Computed values

We ran DFT-PBEsol on BeS2 (Cccm) (+1.5% biaxial strain in the (001) plane) and found that its calculated E_g^dir is 1.045 eV. We ran DFT-PBE on CdZnTe2 (P3m1) (+1% biaxial strain in the (0001) plane) and found that its calculated E_g^dir is 0.651 eV. We ran DFT-PBEsol on SiGe3 (P-4m2) and found that its calculated E_g^dir is 0.561 eV. When a sheet of SnO2 (+2% uniaxial strain in its plane, at right angles to a shortest lattice vector) is calculated with hybrid DFT (HSE06), the calculated E_g^dir is 4.864 eV. We ran DFT-PBE on InPb2TaO6 (P4/mmm) (at 12 GPa) and found that its calculated E_g^dir is 2.232 eV. We ran DFT (r2SCAN) on MgZn2O3 (Pmm2) and found that its calculated E_g^dir is 1.851 eV. Experiment gives MgZn2O3 (alloy, P63mc) a band gap of 3.99 eV (film, optical transmission). We ran PBE0@PBE on BaSrBi4O12 (P2/m) (on the lattice of BaSrSb4O12) and found that its calculated E_g^dir is 4.318 eV. We ran hybrid DFT (HSE06) on Ba3TiO5 (I4/mcm) (at 4 GPa) and found that its calculated E_g^dir is 4.029 eV.